TiAs2O7 (P21/c): theory against experiment

Volume. Calculations give 14.17 Å³/atom with HSE06 and 13.72 Å³/atom with r2SCAN. Measurements give 13.49 Å³/atom (298 K, diffraction).